Q: What does LDA give for In3GaP4 [Cm] (+1.5% biaxial strain in the (001) plane, other dimensions held) (remark: doubtful: the gap is so narrow that the bands may be crossed or inverted)?
A: The computed minimum direct band gap is 0.102 eV.
Experimentally, In0.75Ga0.25P (P63mc) has a band gap of 1.6 eV (nanostructure, 10 K, photoluminescence assigned to band-to-band emission).

Task: estimate the rev-vdW-DF2 result for Mg4S2SeTe [P3m1] (under biaxial strain of -4.5% in the (0001) plane, other dimensions fixed).
Answer: computed minimum direct band gap 1.154 eV

Q: What does LDA give for Al2O3 (alumina) [R3m] (+0.8% [0001] uniaxial strain)?
A: The computed minimum direct band gap is 4.384 eV.
Experimentally, unstrained Al2O3 (α (corundum), R-3c) has a band gap of 9.0 eV (approximate value).

Task: estimate the HSE06 result for LaAlSe3 [I-4m2].
Answer: computed minimum direct band gap 0.665 eV

Task: estimate the HSE06@PBE result for Li2TaNbO6 [C2] (+1.2% [010] uniaxial strain).
Answer: computed minimum direct band gap 5.830 eV

Q: What does HSE06@PBE give for α-InI3O9?
A: The computed minimum direct band gap is 4.821 eV.

Q: What does SCAN give for rhombohedral KNbO3 [R3m]?
A: The computed minimum direct band gap is 3.733 eV.

Q: What does HSE06@PBE give for BN (boron nitride) [P-6m2] (+1% [11-20] uniaxial strain)?
A: The computed minimum direct band gap is 5.797 eV.
Measurements on BN (hexagonal (layered), P63/mmc) find a smallest direct gap of 6.42 eV (film, 300 K, photocurrent excitation spectroscopy).

Task: estimate the GW (G0W0@PBEsol) result for anatase titanium dioxide.
Answer: computed minimum direct band gap 4.042 eV
Experimentally, it has a smallest direct gap of 3.5 eV (anatase).

Task: estimate the optB88-vdW result for MoSSe [P-6m2] (-1.5% [11-20] uniaxial strain).
Answer: computed minimum direct band gap 1.069 eV

Task: estimate the LAK result for InGaN2 [R-3m].
Answer: computed minimum direct band gap 1.487 eV
When In0.5Ga0.5N (alloy, wurtzite, P63mc) is measured, the band gap is 1.75 eV (film, 295 K, optical absorption).

Task: estimate the r2SCAN result for Ba2LaNbO6 [C2/m] (-3% biaxial strain in the (001) plane).
Answer: computed minimum direct band gap 3.694 eV

Task: estimate the PBEsol result for HfZrTi2O8 [Pmm2] (sheared by +3% between the [001] and [010] axes).
Answer: computed minimum direct band gap 2.233 eV

Q: What does PBE give for BaPbZr2O6 [P4/mmm] ((001)-plane biaxial strain: +1%)?
A: The computed minimum direct band gap is 3.360 eV.

Q: What does LAK give for In3GaTe2Se2 [F222] (-1% [001] uniaxial strain)?
A: The computed minimum direct band gap is 0.431 eV.

Q: What does rev-vdW-DF2 give for Ag2H6SeSO10 [P1] (on the lattice of Na2H6SeSO10)?
A: The computed minimum direct band gap is 1.526 eV.